DFT results

Calculations on a Te(As) center in Al4AsP2Sb (Amm2, no. 38) (1-in-6 replacement) with DFT-LDA yield a theoretical widest gap near the Fermi level of 0.373 eV and a theoretical gap between filled and empty levels of 0.000 eV.
With SCAN0, we obtain for a neutral H(i) center in I6MnSbTl (P312, no. 149) (27 atoms per supercell) a theoretical widest gap near the Fermi level of 3.183 eV, a theoretical gap between filled and empty levels of 3.183 eV, a net spin moment of the cell of 14 μB and a largest spin moment on one atom of 4.583 μB.
With HSE, we obtain for cobalt phosphosulfide (Pca2_1, no. 29) a theoretical widest gap near the Fermi level of 2.089 eV and a theoretical gap between filled and empty levels of 2.089 eV. Experiment gives CoPS (pyrite-type derivative, tetragonal) a band gap of 0.4 eV (298 K).
Calculations on lutetium oxysulfide (P-3m1, no. 164) with HSE yield a theoretical widest gap near the Fermi level of 4.194 eV and a theoretical gap between filled and empty levels of 4.194 eV. When it is measured, the optical gap is 4.48 eV (at an unstated temperature, by diffuse reflectance, on a powder).
With HSE, we obtain for wurtzite-stannite Cu2MgSe4Si a theoretical widest gap near the Fermi level of 2.115 eV and a theoretical gap between filled and empty levels of 2.115 eV.
With HSE, we obtain for a Mg(Ni) center in CoNiO6Y2 (R-3, no. 148) (1-in-4 replacement) a theoretical widest gap near the Fermi level of 2.153 eV, a theoretical gap between filled and empty levels of 2.153 eV, a net spin moment of the cell of 10 μB and a largest spin moment on one atom of 1.664 μB.
Calculations on a K(Ba) center in AgAsBaTe3 (P2_1/m, no. 11) (1-in-4 replacement) with HSE yield a theoretical widest gap near the Fermi level of 0.555 eV and a theoretical gap between filled and empty levels of 0.000 eV.
With HSE, we obtain for a Ca(Zn) center (site 1 of 8) in zinc sulphide (P3m1, no. 156) (1-in-24 replacement) a theoretical widest gap near the Fermi level of 3.305 eV and a theoretical gap between filled and empty levels of 3.305 eV. When undoped ZnS (β, F-43m) is measured, the band gap is 3.6 eV (0 K).
With GGA-PBEsol, we obtain for AgBaNaSe4Sn (I-4, no. 82) (remark: doubtful: the result may have an error that comes from the set-up or the analysis) a theoretical widest gap near the Fermi level of 0.725 eV.
Calculations on a Bi(Sb) center in Al2GaP2Sb (Imm2, no. 44) (1-in-5 replacement) with GGA-PBEsol yield a theoretical widest gap near the Fermi level of 0.600 eV and a theoretical gap between filled and empty levels of 0.600 eV.
With HSE, we obtain for a neutral He interstitial in RbAgSiF6 (P312) (27-atom cell) a theoretical widest gap near the Fermi level of 5.477 eV and a theoretical gap between filled and empty levels of 5.477 eV.
Calculations on LiTl2FeF6 (Fm-3m) with HSE yield a theoretical widest gap near the Fermi level of 3.739 eV, a theoretical gap between filled and empty levels of 3.739 eV and a largest spin moment on one atom of 4.270 μB.
With HSE, we obtain for Be substituting for Al (site 1 of 3) in Ga3Al3As5Sb (Pm) (1 in 12) a theoretical widest gap near the Fermi level of 1.010 eV and a theoretical gap between filled and empty levels of 0.000 eV.
With PBE0, we obtain for a Ru(Fe) center (next to 2 Se and 4 Te) in ordered FeTe1.5Se0.5 (Pm, no. 6) (1-in-8 replacement) a theoretical widest gap near the Fermi level of 1.884 eV and a theoretical gap between filled and empty levels of 1.884 eV.
Calculations on AlGaN4Sc2 (I-4, no. 82) with DD-RSH-CAM yield a theoretical widest gap near the Fermi level of 4.621 eV and a theoretical gap between filled and empty levels of 4.621 eV.
With HSE, we obtain for a neutral V(Se) center (site 4 of 6) in Mo3Se6Te2W (Pm, no. 6) (24 atoms per supercell) a theoretical widest gap near the Fermi level of 0.496 eV and a theoretical gap between filled and empty levels of 0.496 eV.
Calculations on a Ga(Hg) center in CdHgMg2Se4 (I-42m, no. 121) (1-in-4 replacement) with r²SCAN yield a theoretical widest gap near the Fermi level of 1.451 eV and a theoretical gap between filled and empty levels of 0.000 eV.
With HSE, we obtain for digallium pentatelluride (I4/m, no. 87) a theoretical widest gap near the Fermi level of 1.633 eV and a theoretical gap between filled and empty levels of 1.633 eV. Experiment gives Ga2Te5 (I4/m) a smallest direct gap of 1.36 eV (film, optical absorption corrected for scattering).
Calculations on a Te(S) center (4-fold site) in Bi2OS2 (P4/nmm, no. 129) (with 12.5% tellurium) with HSE06+D3 (remark: doubtful) yield a theoretical widest gap near the Fermi level of 1.134 eV and a theoretical gap between filled and empty levels of 1.134 eV. Measurements on Bi2OS2 (P4/nmm) find an optical gap of 0.99 eV (from a Tauc plot that assumes a direct transition, at an unstated temperature, by diffuse reflectance, on a powder).
With r²SCAN, we obtain for In6ReSe7 (P1, no. 1) (middle dopant pair) a theoretical widest gap near the Fermi level of 0.311 eV and a theoretical gap between filled and empty levels of 0.311 eV.
Calculations on a Pt(Zn) center in orthorhombic zinc silicon nitride (Pna2_1, no. 33) (1-in-8 replacement) with HSE yield a theoretical widest gap near the Fermi level of 1.702 eV, a theoretical gap between filled and empty levels of 1.702 eV, a net spin moment of the cell of 2 μB and a largest spin moment on one atom of 1.010 μB.
Calculations on a neutral Zn vacancy in Ba2ZnS3 (Pnma) (48-atom cell) with GGA-PBEsol (remark: doubtful: the moment doesn't fit the electron count, so bands are partly filled on this k-mesh) yield a theoretical widest gap near the Fermi level of 1.762 eV and a theoretical gap between filled and empty levels of 0.000 eV. When undoped Ba2ZnS3 (Pnma) is measured, the band gap is 3.18 eV (powder, optical absorption spectrum).
With DD-RSH-CAM, we obtain for a neutral O interstitial in Nb4Pt5Ge5 (P1) (28-atom cell) a theoretical widest gap near the Fermi level of 0.668 eV and a theoretical gap between filled and empty levels of 0.668 eV.
With rVV10, we obtain for a Cr(Mo) center (site 2 of 3) in Mo3S2Se6W (Pm, no. 6) (1-in-6 replacement) a theoretical widest gap near the Fermi level of 0.725 eV and a theoretical gap between filled and empty levels of 0.725 eV.